First-principles data

When rhombohedral Co3AsO8 (No. 166) is calculated with PBEsol+DMFT, the largest local d moment surviving at long times in the paramagnet is 0.647 μ_B and the instantaneous d-shell moment (maximum over sites) is 1.424 μ_B. We ran r2SCAN+D3(BJ) on the (100) surface of tetragonal Rh4Zn3Sb (No. 139) (4.3 Å thin film) and found that its work function is 4.70 eV. We ran DFT-PBEsol on orthorhombic ZrCoZn4 (No. 51) and found that its DOS within ~0.4 eV of EF is 0.503 states/eV per atom, its G_Hill is 48.58 GPa, its Hill-averaged Young's modulus is 129.1 GPa and its νH is 0.328. We ran HISS on the (100) surface of HfVGa (P4/nmm) (5.5 Å film) (remark: doubtful: it includes the strain energy of another functional's geometry) and found that its surface formation energy is 2.52 J/m². We ran DD-PBE0 on Ge incorporated on the O sublattice (Ge_O) (2-fold site) in beta-ZnMoO4 (12.5% Ge substitution) (remark: doubtful: differences from other cells or methods may come from unequal k-meshes, smearings or other settings) and found that its largest atomic spin magnetic moment is 1.074 μ_B. When the (110) surface of L21 ZrCo2Al (10.6 Å thin film) is calculated with HSE12s (remark: doubtful), the DOS within ~0.2 eV of EF is 0.436 states/eV per atom. We ran DFT-PBEsol on triclinic Cu3AgPb2Te6 (No. 1) and found that its ΔHf is -0.03 eV/atom. When a neutral missing Br atom (V_Br) (site 1 of 3) in monoclinic NbTeBr3 (No. 13) (40-atom simulation cell) is calculated with r2SCAN+D3(BJ), the total spin moment per cell is 1 μ_B and the largest atomic spin magnetic moment is 0.637 μ_B. We ran mBEEF on Pb incorporated on the Sb sublattice (Pb_Sb) in rhombohedral SrZn3Sb3 (No. 148) (site fraction 1/12) and found that its DOS within ~0.4 eV of EF is 0.350 states/eV per atom. We ran r2SCAN+D4 on the (100) surface of orthorhombic CdZn4S5 (No. 44) (7.7 Å thin film) and found that its calculated lowest direct bandgap is 2.756 eV. As measured, CdZn4S5 (alloy, F-43m) has a band gap of 3.25 eV (film, 190 nm, optical absorption). When monoclinic Y3Sc2AlIn2N8 (No. 10) is calculated with MACE-MPA-0 (machine-learned potential), the G_Hill is 104.8 GPa, the Hill-averaged Young's modulus is 260.6 GPa, the νH is 0.243, the polycrystalline P-wave velocity is 7.219 km/s, the transverse elastic wave velocity in the polycrystal is 4.207 km/s and the Debye temperature from elastic constants is 595.4 K. We ran r2SCAN-L on the (010) surface of monoclinic Au3GaSn (No. 11) (8.4 Å thin film) (remark: doubtful: it includes the strain energy of another functional's geometry) and found that its surface formation energy is 0.59 J/m². We ran r2SCAN+rVV10 on In incorporated on the Zn sublattice (In_Zn) (next to 8 Ni) in trigonal ZrNi3Zn2 (No. 164) (6.25% In substitution) and found that its DOS within ~0.4 eV of EF is 0.618 states/eV per atom. When Te substituting for S in Nb5S4 (I4/m) (1 in 12) is calculated with DFT-HSE06, the DOS within ~0.4 eV of EF is 0.371 states/eV per atom. When Ga incorporated on the Ta sublattice (Ga_Ta) in tetragonal Ta2Co (No. 140) (site fraction 1/16) is calculated with DFT-PBEsol, the DOS within ~0.4 eV of EF is 0.920 states/eV per atom. When the (111) surface of cubic Ti6Al2C (No. 225) (14.1 Å thin film) is calculated with DFT-PBEsol, the DOS within ~0.2 eV of EF is 1.275 states/eV per atom, the electron spin polarization in an energy window around EF is 17.76 % and the largest atomic spin magnetic moment is 0.296 μ_B.